With PBE+D3(BJ), we obtain for W$_{2}$Mo$_{2}$S$_{7}$Se (#6) a ΔE$_{f}$ of -0.93 eV per atom.
With r²SCAN, we obtain for CSi$_{5}$ (#38) a ΔE$_{f}$ of 0.30 eV per atom.
Calculations on MgZnO$_{2}$ (#166) with SevenNet-l3i5 (machine-learned potential) yield a ΔE$_{f}$ of -2.00 eV per atom.
With GGA-PBE, we obtain for MgMnTe2 (R3m) (remark: not the ground state) a ΔE$_{f}$ of -0.48 eV per atom.
Calculations on Pt$_{2}$TlZn (#123) with GGA-PBEsol yield a ΔE$_{f}$ of -0.20 eV per atom.
Calculations on PbSrZr$_{2}$O$_{6}$ (#123) with LDA yield a ΔE$_{f}$ of -3.22 eV per atom.
With PET-OMat-S (machine-learned potential), we obtain for manganese telluride (#225) (remark: not the ground state) a ΔE$_{f}$ of -0.08 eV per atom. In experiments on MnTe (P63/mmc), the formation enthalpy is -109 kJ/mol (at 298 K, from electromotive forces at 300–450 K).
With optB88-vdW, we obtain for Zr$_{3}$BiN (#63) (remark: doubtful: it includes the strain energy of another functional's geometry) a ΔE$_{f}$ of -1.05 eV per atom.
With GGA-PBEsol, we obtain for HfZrTiN$_{3}$ (#156) a ΔE$_{f}$ of -1.94 eV per atom.
With optB88-vdW, we obtain for AsNbO$_{4}$ (#52) (remark: doubtful: it includes the strain energy of another functional's geometry) a ΔE$_{f}$ of -2.28 eV per atom.
With GGA-PBEsol, we obtain for CdHg$_{4}$Se$_{5}$ (#119) a ΔE$_{f}$ of -0.27 eV per atom.
Calculations on TiSiC$_{2}$ (#160) with PET-MAD-S 1.6 (machine-learned potential) yield a ΔE$_{f}$ of -0.22 eV per atom.
With PBE+D3(BJ), we obtain for CdSn$_{3}$Mg$_{2}$O$_{6}$ (#99) a ΔE$_{f}$ of -1.53 eV per atom.
Calculations on B$_{5}$AlN$_{4}$P$_{2}$ (#8) with GGA-PBE yield a ΔE$_{f}$ of -0.50 eV per atom.
With PET-OMat-S (machine-learned potential), we obtain for Al$_{4}$SbPAs$_{2}$ (#6) a ΔE$_{f}$ of -0.39 eV per atom.
Calculations on NaSb (#194) with AM05 (remark: doubtful: it includes the strain energy of another functional's geometry) yield a ΔE$_{f}$ of 0.39 eV per atom. In the lab, NaSb (P21/c) shows a formation enthalpy of -62.75 kJ/mol (298.15 K, National Bureau of Standards selected value).
Calculations on Co$_{4}$C$_{2}$AsCl (#187) with PET-OMat-S (machine-learned potential) yield a ΔE$_{f}$ of 0.13 eV per atom.
With LDA, we obtain for In$_{4}$PAs$_{3}$ (#35) a ΔE$_{f}$ of -0.21 eV per atom.
With BLYP, we obtain for SrPbTi$_{2}$O$_{6}$ (#38) (remark: doubtful: it includes the strain energy of another functional's geometry) a ΔE$_{f}$ of -2.92 eV per atom.
Calculations on a freestanding sheet of AsSbSe$_{3}$ with SevenNet-l3i5 (machine-learned potential) yield a ΔE$_{f}$ of -0.17 eV per atom.
Calculations on In$_{5}$P$_{3}$Sb$_{2}$ (#160) with GGA-PBEsol yield a ΔE$_{f}$ of -0.10 eV per atom.
Calculations on PbMoCSn (#156) with SCAN (remark: doubtful: it includes the strain energy of another functional's geometry) yield a ΔE$_{f}$ of 0.96 eV per atom.
With optB88-vdW, we obtain for AuInI$_{4}$ (#166) a ΔE$_{f}$ of -0.57 eV per atom.
Calculations on AgLiTaNbO$_{6}$ (#146) with GGA-PBE (remark: doubtful: it includes the strain energy of another functional's geometry) yield a ΔE$_{f}$ of -2.28 eV per atom.